[DFT-PBEsol] YHgPb (P63mc): volume = 25.5 Å³/atom
[DFT-PBEsol] Na3AsSe3 (#161): volume = 24.4 Å³/atom
[DFT-PBEsol] RbLiH2Br2Cl2 (#5), ordered C2 structure with 22% unlike-atom pairs: volume = 24.7 Å³/atom
[DFT (r2SCAN)] ZnCu2SiTe3S (#7): volume = 24.2 Å³/atom
[SCAN] Ca4N2HBr (#166): volume = 18.1 Å³/atom
[SevenNet-0 (machine-learned potential)] L10 FeNi (#123), at a pressure of 2 GPa: volume = 11.1 Å³/atom [experiment: FeNi (P4/mmm) at ambient pressure: volume 11.49 Å³/atom (diffraction)]
[DFT (r2SCAN)] TiRh2Ga (#225): volume = 14.1 Å³/atom
[DFT-PBEsol] IrCo3 (#187) (remark: not the ground state): volume = 11.6 Å³/atom
[DFT-PBEsol] TaMo15 (Pm-3m), +0.5% biaxial strain in the (001) plane: volume = 15.5 Å³/atom
[DFT (LDA)] rock-salt InAs (Fm-3m), at 1 GPa: volume = 21.6 Å³/atom [experiment: InAs (F-43m) at ambient pressure: volume 27.79 Å³/atom (diffraction)]
[SCAN+rVV10] TiSnPtSe6 (#149), at a pressure of 4 GPa: volume = 21.8 Å³/atom
[DFT-PBEsol] La3Pd4Cd4 (#71): volume = 22.3 Å³/atom